Calculated properties

Crystal & Symmetry & System & Method & Remark & Result & measured \\
\hline
monoclinic GaTe & C2/m, No. 12 & - & MACE-MPA-0 (a learned potential that was trained on PBE), at its own relaxed structure and not DFT's & - & volume 32.6 Å³/atom & volume = 29.94 Å³/atom (diffraction) \\
cubic double perovskite TaYBa$_{2}$O$_{6}$ & - & - & HSE06+D3 & - & volume 14.7 Å³/atom & - \\
TaBiO$_{4}$ & Pnna, No. 52 & - & PBE & - & electronic permittivity 5.76 & - \\
diamond-cubic Ge & Fd$\bar{3}$m, No. 227 & - & MS2 & - & lattice constant a 5.638 Å & a = 5.657 Å (diamond, 300 K) \\
chalcopyrite AlAgS$_{2}$ & I$\bar{4}$2d, No. 122 & r²SCAN-relaxed geometry & G0W0 and the Wannier-Mott model, for the lowest exciton, which may be dark or indirect & with the binding by the Wannier–Mott model & calculated optical gap 3.35 eV & band gap = 3.13 eV (chalcopyrite) \\
AuI & P4$_{2}$/ncm, No. 138 & - & r²SCAN, corrected for spin-orbit coupling & - & formation energy -0.05 eV/atom & formation enthalpy = 0 eV/atom (powder, 298.15 K, evaluated thermochemical table) \\
alpha-AlCe$_{3}$ & - & - & LDA & - & spin moment of Ce 0.00 μB & - \\
defect chalcopyrite In$_{2}$CdTe$_{4}$ & - & - & vdW-DF3-opt2 & - & lattice constant a 6.279 Å; lattice constant c 12.520 Å & a = 6.204, c = 12.4 Å (thiogallate) \\
β-Ga$_{2}$O$_{3}$ & C2/m, No. 12 & - & HSE06+D3 & - & volume 10.3 Å³/atom & volume = 10.44 Å³/atom (273 K, diffraction) \\
rhombohedral CsGeBr3 & R3m & - & r²SCAN0 & - & volume 37.3 Å³/atom & - \\
zincblende GaSb & F$\bar{4}$3m, No. 216 & - & PET-MAD (a learned potential that was trained on r²SCAN), at its own relaxed structure and not DFT's & - & formation energy -0.24 eV/atom & formation enthalpy = -41.84 kJ/mol (298 K) \\
bismuthinite (Bi$_{2}$S$_{3}$) & - & - & r2SCAN & - & formation energy -0.43 eV/atom & formation enthalpy = -143.1 kJ/mol (298 K, tabulated standard enthalpy of formation) \\